Formula & Symmetry & System & expt. & Functional & Remark & Result \\
\hline
chalcopyrite CuGaTe2 & I-42d & temperature: 600, bands: hse06, carriers: holes, doping: 19 & - & derived from AMSET without the carriers' screening of phonons (r2SCAN's bands fitted to HSE06's, with spin-orbit coupling), and from the phonons' Boltzmann equation (r2SCAN) & - & peak figure of merit with holes at 600 K for the lattice scaled from 300 K 0.269 \\
Sn$_{4}$Se$_{4}$Br & P$\bar{3}$m1 & - & - & r2SCAN+rVV10 & - & calculated band gap 0.00 eV \\
HgGeTe & P3m1 & - & - & r2SCAN+rVV10 & - & magnetic moment 0.00 μB per atom \\
AgCuIn$_{2}$Te$_{2}$S$_{2}$ & C2 & - & - & r2SCAN+rVV10 & - & formation energy -0.42 eV per atom \\
ordered Hf$_{0.75}$Zr$_{0.25}$N & P6$_{3}$/mmc & - & - & r2SCAN, with independent particles & - & film's extinction coefficient k at 365 nm 1.11; film's refractive index n at 365 nm 1.13 \\
Sc3Ir2In3 & P-62m & - & - & Eliashberg theory (on r2SCAN's linear response, with PBEsol's spin-orbit correction) & - & product of λ and the phonons' mean square energy 157 meV²; logarithmic mean energy of the phonons that couple in r2SCAN, with any correction for spin-orbit coupling 14.6 meV \\
orthorhombic Sr2Si & Pnma & - & - & HSE06 & - & calculated least direct gap 0.82 eV \\
(105)-oriented calcium bismuth tantalate surface & I4/mmm & - & - & r2SCAN & - & ionization energy 6.51 eV \\
thorium dioxide & Fm$\bar{3}$m & - & refractive index = 2.105 (at 589.3 nm, quoted from Ellis and Lindstrom) & HSE06, on the structure from r2SCAN+rVV10, of the electrons alone, at long wavelengths & - & birefringence in HSE06 0.000; refractive index in HSE06 2.067 \\
HfTa$_{6}$Mo$_{5}$ & Immm & - & - & r2SCAN & - & bulk modulus 217 GPa \\
Sr$_{8}$Sb$_{4}$OF$_{2}$ & I4/mmm & - & - & HSE06 & - & calculated least direct gap 1.55 eV \\
CsYHgSe3 & Cmcm & - & - & HSEsol & - & electronic permittivity 5.46; lowest optical vibration at Γ 33 cm⁻¹; highest vibration at Γ, with the longitudinal shift 221 cm⁻¹ \\
zirconium tin carbide MAX phase & - & - & - & Ziman's formula (on r2SCAN's electron-phonon coupling, with PBEsol's spin-orbit correction) & - & rise of the phonon-limited resistivity with temperature at 300 K 0.384 % per K \\
RhAsS & P2$_{1}$3 & - & - & r2SCAN+rVV10 & - & magnetic moment 0.00 μB per atom \\
KPd2As2 & I4/mmm & - & - & r2SCAN+rVV10 & - & density 6.68 g/cm³; energy above competing phases 76 meV/atom; cohesive energy 3.62 eV/atom; states at Fermi level 0.57 per eV per atom \\
4H hexagonal silver & - & - & - & r2SCAN & - & formation energy 0.00 eV per atom \\
(10$\bar{1}$4)-oriented Y$_{2}$CH surface & R$\bar{3}$m & - & - & PBEsol & - & work function 2.88 eV \\
CuZn2AlTe4 & I-42m & - & - & PBEsol, with HSE06's band energies & - & weighted electron mobility 65 cm²/(V s); electron mobility along c, where the crystal is tetragonal, trigonal or hexagonal 1300 cm²/(V s) \\
scandium carbodiimide & R$\bar{3}$c & - & - & HSE06 & - & volume 13.6 Å³ per atom \\
SrMg$_{2}$O$_{3}$ & P$\bar{3}$m1 & - & - & r2SCAN & - & formation energy -2.79 eV per atom \\
SrWN$_{3}$ & P2$_{1}$/c & - & - & DD-RSH-CAM with spin-orbit coupling & - & calculated band gap 2.56 eV \\
MnSbO$_{4}$ & P2$_{1}$/c & - & - & r2SCAN & - & density 6.09 g/cm³; energy above competing phases 20 meV/atom; cohesive energy 4.62 eV/atom \\
spinel magnesium manganite & I4$_{1}$/amd & - & - & r2SCAN & - & calculated least direct gap 1.50 eV \\
(110)-oriented FeAu$_{4}$ surface & I4/m & - & - & r2SCAN & - & surface energy 1.19 J/m² \\
(110)-oriented ordered Mg$_{0.5}$Hg$_{0.5}$GeP$_{2}$ surface & I$\bar{4}$ & - & - & r2SCAN & - & surface energy 0.72 J/m² \\
HfSnS3 & Pnma & temperature: 300, carriers: holes, doping: 19 & - & r2SCAN & - & ratio of the best axis's peak power factor with holes at 300 K by AMSET to the worst axis's at that doping 2.5; peak figure of merit with holes at 300 K for an assumed lattice 0.07; holes' deformation potential 2.3 eV; electronic permittivity, as AMSET was given it 7.9 \\
Sc$_{3}$TaZn$_{3}$ & R3m & - & - & r2SCAN & the magnetic order is undecided & magnetic moment 0.10 μB per atom \\
CoAl6 & Cmcm & (110) surface, no spin & - & r2SCAN & - & surface energy 1.08 J/m² \\
Sc$_{2}$CoZn & P4/mmm & - & - & r2SCAN & - & density 5.19 g/cm³; energy above competing phases -7 meV/atom; cohesive energy 3.94 eV/atom; states at Fermi level 0.51 per eV per atom \\
ZrNbSb & I4/mmm & - & - & r2SCAN & - & bulk modulus 133 GPa \\
TlNbTeO$_{6}$ & Ima2 & - & - & HSE06 & - & calculated least direct gap 4.45 eV; calculated band gap with spin-orbit coupling 4.17 eV \\
BeZnSi$_{2}$P$_{4}$ & I$\bar{4}$ & - & - & HSE06 & - & calculated least direct gap 1.97 eV; density 2.97 g/cm³; energy above competing phases 14 meV/atom \\